Compound	Symmetry	experiment	Theory	Remark	Volume [Å³ per atom]
huebnerite manganese tungstate	-	volume = 11.58 Å³/atom (diffraction)	GGA-PBEsol	-	11.2
Ag1 Al1 Mg1 Se3	Cc	-	GGA-PBEsol	doubtful: it relaxed to a cell whose proportions differ from the given one's by over 8%	24.8
In4 Ni3 Sn1	P4mm	-	r²SCAN	-	18.2
Al2 B1 Ga1 In1 Sb5	Cm	-	r²SCAN	-	27.9